Formula; Space group; Method; Result; measured
monoclinic lanthanum gold oxide LaAuO₃; C2/m; r2SCAN meta-GGA; "density 8.33 g/cc; E_compound − E_competing phases 31 meV per atom; E_coh 5.23 eV/atom"; -
tetragonal GeHfTe; P4/nmm; r2SCAN meta-GGA; volume 24 Å³ per atom; volume 21.22 Å³/atom (diffraction)
tetragonal rubidium thallium selenide RbTlSe₂; I4/mcm; HSEsol; total magnetic moment per atom 0.0 μB per atom; -
KH3PO4F; P1; r²SCAN+rVV10; calculated band gap 6.3 eV; -